compound & space group & case & measured & method & remark & result \\
\hline
CsLu$_7$Se$_{11}$ & Cmce, no. 64 & - & volume 28.19 Å³/atom (293 K, diffraction) & PBE0 & - & volume per atom 29.0 A^3/atom \\
EuPd2Si2 & I4/mmm & - & - & r2SCAN+D4 & the same as without the splitting, since it is a metal in r²SCAN+D4 & highest Γ-point phonon frequency including LO-TO splitting 364 cm-1 \\
EuBiW$_2$O$_9$ & Pnma, no. 62 & - & - & r2SCANh & - & calculated bandgap 1.77 eV \\
CuSiO$_3$·H$_2$O dioptase & - & - & - & LAK & - & polycrystalline shear modulus G 42.4 GPa; polycrystalline Young's modulus E 112 GPa; effective isotropic Poisson ratio 0.317; elastic stiffness coefficient c$_{11}$ 158 GPa; elastic stiffness coefficient c$_{12}$ 78.2 GPa; elastic stiffness coefficient c$_{13}$ 66.3 GPa \\
BaCuTeF & P4/nmm, no. 129 & - & a = 4.43, c = 9.371 Å (cell quoted from ICSD entry 245624) & DFT (PBE) & - & unit cell dimension a 4.434 Å; lattice parameter c 9.528 Å \\
cubic CaTiO$_3$ & - & - & CaTiO3 (perovskite, Pnma): formation enthalpy -1658.5 kJ/mol (298 K) & revTPSS & - & heat of formation -3.15 eV/atom \\
rock-salt TiN & Fm-3m, no. 225 & - & volume 9.49 Å³/atom (diffraction) & BLYP & - & volume per atom 9.9 A^3/atom \\
L12 CoPt$_3$ & - & - & a = 3.831 Å (ordered Cu3Au type) & HSEsol & - & unit cell dimension a 3.848 Å \\
zircon-type CeVO$_4$ & - & - & - & r2SCAN+rVV10 & - & heat of formation -3.26 eV/atom \\
Magnéli phase V$_4$O$_7$ & - & - & formation enthalpy -631 kcal/mol (298 K) & HSEsol & - & heat of formation -2.73 eV/atom \\
TiOCl & Pmmn, no. 59 & - & a = 3.786, c = 8.045 Å (orthorhombic undistorted, diffraction, on the paper's own axes) & r2SCAN+D4 & - & unit cell dimension a 3.365 Å; lattice parameter b 3.763 Å; lattice parameter c 8.106 Å \\
cubic KTaO$_3$ & - & - & electronic permittivity 4.3 (single crystal, infrared reflectivity) & PBE0 & - & electronic contribution to the dielectric constant 4.48 \\
ZrGeO4 & I41/a & - & a = 4.87, c = 10.57 Å (scheelite type) & r2SCAN+rVV10 & - & unit cell dimension a 4.864 Å; lattice parameter c 10.557 Å \\
pyrite-type NiSe2 & Pa-3 & - & - & r2SCAN+D4 & in its own antiferromagnetic order & net spin moment 0.00 μB/atom \\
β-brass (CuZn) & - & - & formation enthalpy -23.45 kJ/mol (β′, 298 K) & HSE06+D3 & - & heat of formation -0.13 eV/atom \\
fluorite EuF$_2$ & - & - & volume 16.23 Å³/atom (diffraction) & r2SCAN meta-GGA & - & volume per atom 16.3 A^3/atom \\
C15 MgCu$_2$ & - & - & volume 14.42 Å³/atom (diffraction) & revPBE & - & volume per atom 14.9 A^3/atom \\
YNiGe$_3$ & Cmmm, no. 65 & - & - & r2SCAN meta-GGA & - & longitudinal velocity of sound 5.40 km s⁻¹; shear-wave speed 3.16 km s⁻¹ \\
orpiment (As$_2$S$_3$) & - & geometry: r2SCAN-rVV10 & As2S3 (phase not stated): cohesive energy 3.32 eV per atom (heats of formation) & RPA & - & energy of cohesion 2.96 eV/atom \\
EuOs4Sb12 & Im-3 & - & a = 9.325 Å (single crystal, 296 K, single-crystal X-ray diffraction) & revPBE & - & unit cell dimension a 9.476 Å \\
perovskite TbScO$_3$ & - & - & TbScO3 (Pnma): optical gap 5.61 eV (extrapolated as a direct edge, at an unstated temperature, by spectroscopic ellipsometry, on a film) & DFT-LDA & 4f levels left out & calculated E$_g$ (direct) 4.52 eV \\
Td-WTe$_2$ & - & - & - & revTPSS & the same as without the splitting, since it is a metal in revTPSS & highest Γ-point phonon frequency including LO-TO splitting 240 cm-1 \\
zinc-blende GaAs & - & - & highest zone-centre phonon 269.1 cm⁻¹ (polycrystal, 295 K, micro-Raman) & HSE06 hybrid DFT & without LO-TO splitting & highest-frequency Γ mode without LO–TO splitting 268 cm-1 \\
Ba2YGaTe5 & Cmc21 & on the r2SCAN+rVV10 structure & band gap 1.08 eV (powder, diffuse reflectance) & LC-ωPBE & - & calculated E$_g$ (direct) 5.22 eV \\
NaBa2Cu3S5 & C2/m & - & - & optB86b-vdW & - & unit cell dimension a 16.424 Å; lattice parameter b 5.518 Å; lattice parameter c 10.306 Å; ∠(a, c) 98.47 ° \\
triclinic CuWO$_4$ & - & - & a = 4.71, b = 5.845, c = 4.888 Å (on the paper's own axes) & r2SCAN0 & - & unit cell dimension a 4.705 Å; lattice parameter b 4.847 Å; lattice parameter c 5.825 Å; unit cell angle ∠(b, c) 88.27 °; ∠(a, c) 82.41 °; γ 87.27 ° \\
EuTiO$_3$ & Pm-3m, no. 221 & - & - & rev-vdW-DF2 & - & Eu spin moment 6.61 μB \\
Ba2HgS5 & Pnma & - & - & B3LYP & - & calculated E$_g$ (direct) 3.03 eV \\
BaZnF$_4$ & Cmc2$_1$, no. 36 & - & - & HSEsol, Reuss's bound, as under hydrostatic pressure & - & bulk modulus K 60 GPa \\
SmAlO$_3$ & Pnma, no. 62 & - & - & r2SCANh & - & electronic contribution to the dielectric constant 3.95 \\
NbSe$_3$ & P2$_1$/m, no. 11 & - & Young's modulus 250 GPa (298 K, along chain axis, vibrating reed) & LAK & - & polycrystalline shear modulus G 18.2 GPa; polycrystalline Young's modulus E 46.1 GPa; effective isotropic Poisson ratio 0.264; elastic stiffness coefficient c$_{11}$ 38.1 GPa; elastic stiffness coefficient c$_{12}$ 13.6 GPa; elastic stiffness coefficient c$_{13}$ 17.9 GPa \\
rock-salt EuSe & Fm-3m & - & bulk modulus 48 GPa (cubic) & HSE06+D3 & - & bulk modulus K 49 GPa \\